Calculated properties

Formula & Symmetry & System & Theory & Remark & Result & expt. \\
\hline
Ba₂MgS₂Br₂ & No. 139 & ε_biax = -1% in the (100) plane & WC & - & computed minimum vertical band gap 2.721 eV & - \\
NaCdClBr2 & P21/m & - & r2SCAN & - & computed minimum vertical band gap 3.854 eV & - \\
Cu2ZnZrSe4 & I-42m & - & v2-sregTM & - & computed minimum vertical band gap 0.896 eV & - \\
cubic perovskite strontium metasilicate & - & - & DD-r2SCANH & - & computed minimum vertical band gap 6.943 eV & - \\
SiN2 & Pa-3 & - & HSE06 & - & computed minimum vertical band gap 7.334 eV & - \\
Fr₂GeCl₄ & No. 139 & - & PBEsol & - & computed minimum vertical band gap 1.456 eV & - \\
β-gallia & - & ε_biax = +2% in the (001) plane & HSE06 & - & computed minimum vertical band gap 3.884 eV & unstrained Ga2O3 (β, C2/m): smallest direct gap 4.9 eV (ARPES) \\
ordered ZnS₀.₂₅Se₀.₇₅ & No. 121 & under uniaxial strain of +2% in the [001] direction & LDA & - & computed minimum vertical band gap 1.507 eV & - \\
Pb₃ZnSTe₃ & No. 160 & - & HSE06 & - & computed minimum vertical band gap 1.659 eV; Voigt–Reuss–Hill shear modulus 3.83 GPa; Hill Young's modulus EH 10.96 GPa; elastic stiffness coefficient c11 36.46 GPa; elastic stiffness coefficient c12 17.99 GPa; elastic stiffness coefficient c13 19.71 GPa & - \\
MgCd₂S₂Te & No. 156 & ε_biax = +3% in the (0001) plane & DSH & - & computed minimum vertical band gap 1.647 eV & - \\
AgTlS & No. 129 & - & vdW-DF2 & - & computed minimum vertical band gap 0.839 eV & - \\
Cs₃Au₂I & No. 71 & in the Cs₃Au₂Br lattice & r2SCAN & - & computed minimum vertical band gap 3.029 eV & - \\
Mg₂ZrO₄ & No. 55 & in the Mg₂TiO₄ lattice & HSE06 & - & computed minimum vertical band gap 5.364 eV & - \\
ordered InP₀.₆As₀.₄ & No. 160 & - & HSE06 & - & computed minimum vertical band gap 0.884 eV & InP0.6As0.4 (alloy, F-43m): band gap 0.93 eV (film, 4 K, photoluminescence) \\
InB₃N₄ & No. 215 & external pressure of 6 GPa & M06-SX & - & computed minimum vertical band gap 5.062 eV & - \\
RaMgSbH & No. 156 & - & r2SCAN+SOC & - & computed minimum vertical band gap 2.325 eV & - \\
CsCuS & Cmcm & +1.2% uniaxial strain along [010] & HSE06 & - & computed minimum vertical band gap 2.692 eV & - \\
t-lanthanum orthoniobate & - & under uniaxial strain of +3% in the [001] direction & HSE06 & - & computed minimum vertical band gap 5.888 eV & unstrained LaNbO4 (monoclinic fergusonite, C2/c): band gap 4.35 eV (powder, UV-vis diffuse reflectance) \\
scheelite-type zirconium orthosilicate & - & external pressure of 5 GPa & HSE06 & - & computed minimum vertical band gap 6.126 eV & - \\
rhombohedral double perovskite Ba₂BiTaO₆ & - & - & HSE06 & doubtful: the cells may differ in a second way, such as a distortion that only some of them made, so their differences needn't come from the stated change & computed minimum vertical band gap 3.645 eV & Ba2BiTaO6 (R-3): band gap 3.2 eV (film, 40 nm, optical absorption) \\
rubidium hydride (RbH) & No. 160 & in the CsH lattice & BLYP & - & computed minimum vertical band gap 2.903 eV & unstrained RbH (Fm-3m): band gap 4.91 eV (powder, optical transmission) \\
Ag2HgGeS2TeSe & P1 & on the lattice of Ag2HgSnS2TeSe & HSE06 & - & computed minimum vertical band gap 0.681 eV & - \\
MgAg₂SiS₄ & No. 121 & in the MgAg₂GeS₄ lattice & PBEsol & - & computed minimum vertical band gap 1.389 eV & - \\
GeSb2S4 & R-3m & - & HSE06 & - & computed minimum vertical band gap 0.782 eV & - \\
Ga₇As₄Sb₃ & No. 160 & external pressure of 8 GPa & HISS & - & computed minimum vertical band gap 0.990 eV & - \\
Na2Mg2Si2O7 & P-31m & - & GW (G0W0@r2SCAN) & - & computed minimum vertical band gap 7.095 eV & - \\
strontium hexafluoroplumbate(IV) (SrPbF₆) & No. 148 & - & DD-r2SCANH+SOC & - & computed minimum vertical band gap 10.06 eV & - \\
ZrPtGe & No. 216 & external pressure of 3 GPa & HSE06 & - & computed minimum vertical band gap 2.517 eV & - \\
K2NiF4-type Ba₂ZrO₄ & - & - & LDA & - & computed minimum vertical band gap 3.145 eV & - \\
ordered ZnS₀.₅Te₀.₅ & No. 156 & under uniaxial strain of +3% in the [112̄0] direction & GW (G0W0@HSE06) & - & computed minimum vertical band gap 1.670 eV & - \\
ordered Cd₀.₆Zn₀.₄Te & No. 119 & - & r2SCAN & - & computed minimum vertical band gap 1.297 eV & Cd0.6Zn0.4Te (alloy, F-43m): band gap 1.84 eV (film, 4.5 K, exciton photoluminescence plus binding energy) \\
Pb₂Hg₄Se₃S₃ & No. 1 & +3% biaxial (001) strain at constant perpendicular cell length & HSE06 & - & computed minimum vertical band gap 1.987 eV & - \\